- wurtzite BeTe: DFT-HSE06 calculated least direct gap 3.53 eV [measured: BeTe (zinc blende, F-43m): smallest direct gap 4.1 eV (300 K, optical reflection)]
- hexagonal NiSe (#194), spin polarisation off: DFT-r2SCAN volume 15.2 Å³ per atom [measured: NiSe (P63/mmc): volume 15.55 Å³/atom (diffraction)]
- Ba2CoRuO6 (R3m): DFT-r2SCAN volume 13.4 Å³ per atom
- Co2PdNb4Se12 (#12): r2SCAN+rVV10 share of Se p in the states at the Fermi level 39 %
- Ca2Mn2PdAs3 (P63/mmc): DFT-r2SCAN density 5.02 g/cm³, cohesive energy 3.89 eV/atom, states at Fermi level 0.20 per eV per atom
- K4(SO4)Te (#160): r2SCAN+rVV10 net moment 0.00 μB per atom
- Li3Y2AsP2 (#166): DFT-r2SCAN net moment 0.00 μB per atom
- YRu(211) (#221): DFT-r2SCAN work function 3.33 eV